Simulation summary

cubic perovskite CaCsBr3 (No. 221) / LAK / hole effective mass (harmonic mean over directions): 1.383 m_0
Bi4Te2Se (R-3m), -0.8% uniaxial strain along [1-100] / PBE+D3(BJ) / lowest q = 0 optical phonon frequency ν_opt (minus sign if imaginary): 30.29 1/cm
ZnGeN2 (No. 187) / rVV10 / E_form: 0.63 eV per atom
Hf2BiLiO6 (No. 123) / DFT-PBE / lattice parameter along the a axis: 4.094 Å / c lattice constant: 8.270 Å / mass per unit volume: 8.014 g/cm^3 / mean nearest-neighbour distance: 2.211 Å
GaIn3S6 (No. 146) / DFT-PBE / E_form: -0.50 eV per atom
Mn3TlAuO8 (No. 8) / DFT-r2SCAN / total magnetic moment per atom: 0.68 Bohr magnetons per atom
ZnGeO3 (No. 15), under uniaxial strain of +3.6% in the [001] direction, other dimensions fixed / PBE+D3(BJ) / electron effective mass m*: 0.28 m_0
α-Ti / PET-OMat-S (machine-learned potential) / average volume per atom: 17.3 Å^3/atom [measured: volume = 17.66 Å³/atom (diffraction)]
MgTiO3 (Imma) / DFT (LDA) / hole effective mass (harmonic mean over directions): 0.941 m_0
Nb3TiC2N2 (No. 156) / DFT-PBE / average volume per atom: 11.0 Å^3/atom
B2 AlNi / DFT-PBE (remark: doubtful: differences from other cells or methods may come from unequal k-meshes, smearings or other settings; without LO-TO splitting) / highest optical phonon frequency at Γ: 291 1/cm
β-Si3N4, under biaxial strain of +2% in the (10-10) plane / DFT-PBE / hole effective mass (harmonic mean over directions): 1.015 m_0 / average in-plane normal stress (+ tensile, − compressive): 8.828 GPa